Calculated properties

crystal & symmetry & system & method & remark & V/N [Å³ per atom] & experiment \\
\hline
MgCd₃SeTe₃ & P3m1, no. 156 & +1.5% [11-20] uniaxial strain & HSEsol & - & 32.3 & - \\
Mg₃BN₃ & P4/mmm, no. 123 & under 10 GPa & DFT (LDA) & - & 9.7 & Mg3BN3 (P63/mmc) at ambient pressure: volume = 12.46 Å³/atom (diffraction) \\
H₂AsPZrO₆ & P3, no. 143 & - & DFT (LDA) & - & 12.2 & - \\
SrAg₂SiS₄ & I222, no. 23 & - & r2SCAN0 & - & 21.9 & - \\
SrCd₂F₆ & P-31m, no. 162 & - & DFT-r2SCAN & - & 16.6 & - \\
Ge₄SSe₂Te & C2/m, no. 12 & - & HISS & - & 22.6 & - \\
RbAgF5 & C2/m & - & DFT-r2SCAN & doubtful: two programs disagree under PBEsol & 15.9 & - \\
Pt₂IrZn & Cmmm, no. 65 & - & DFT-HSE06 & - & 14.4 & - \\
Y2CuAgSe4 & Cm & - & DFT-PBEsol & - & 23.5 & - \\
AlSn₃C₃N & Pm, no. 6 & - & DFT (LDA) & - & 14.1 & - \\
CO & P213 & - & r2SCAN+rVV10 & - & 19.2 & - \\
MgHgO₂ & R-3m, no. 166 & -1% [1-100] uniaxial strain & DFT-r2SCAN & - & 13.3 & - \\
LuAu₄ & I4/mmm, no. 139 & - & DFT-HSE06 & - & 20.0 & - \\
SnTe & Pnma, no. 62 & under 3 GPa & rVV10 & - & 31.0 & SnTe (Fm-3m) at ambient pressure: volume = 31.55 Å³/atom (diffraction) \\
Ti2Ru3IrAl2 & P4/mmm & - & DFT-HSE06 & - & 13.7 & - \\
Sr2Ru4Ge2AsP & Amm2 & -1% biaxial strain in the (100) plane & MACE-MPA-0 (machine-learned potential) & - & 19.2 & - \\
BaZrSe₂ & P6₃/mmc, no. 194 & - & DFT-PBEsol & - & 25.1 & - \\
SnGeC & P3m1, no. 156 & - & vdW-DF3-opt2 & - & 19.4 & - \\
CdO & Fm-3m & - & DFT (LDA) & - & 12.6 & volume = 12.94 Å³/atom (diffraction) \\
GeSi₇ & P-4m2, no. 115 & -1.5% [001] uniaxial strain & DFT-PBEsol & - & 20.2 & - \\
AgF₃ & P6₃22, no. 182 & - & DFT-HSE06 & - & 14.0 & - \\
CdI2-type NiO₂ & - & +1.6% [1-100] uniaxial strain & SevenNet-0+D3(BJ) (machine-learned potential) & - & 9.8 & - \\
Ni₂AgAl₃ & P2/m, no. 10 & - & PET-OMat-S (machine-learned potential) & - & 13.4 & - \\
Sc₃CoNiZn & I4/mmm, no. 139 & - & DFT-PBEsol & - & 15.9 & - \\
GeO₂ & I4₁/amd, no. 141 & - & DFT-PBEsol & - & 10.5 & GeO2 (P42/mnm): volume = 9.21 Å³/atom (diffraction) \\
K4Pb2Bi3Sb & Cm & - & DFT-r2SCAN & - & 43.5 & - \\
Sc₂CF₂ & R-3m, no. 166 & - & HSE06+D3 & - & 13.3 & - \\
ScInAl₂N₄ & C2/m, no. 12 & -0.8% isotropic strain within the (100) plane & PET-OMat-S (machine-learned potential) & - & 10.2 & - \\
In₃GaSb₄Se₄ & Cm, no. 8 & - & rVV10 & - & 33.4 & - \\
C54 RuAl₂ & - & - & DFT-HSE06 & - & 13.6 & - \\
Zr₂SSe₂Te & Cm, no. 8 & -0.5% [010] uniaxial strain & rev-vdW-DF2 & - & 26.6 & - \\
Al₂S₃ & R-3, no. 148 & - & PET-MAD-S 1.6+D3(BJ) (machine-learned potential) & - & 17.4 & - \\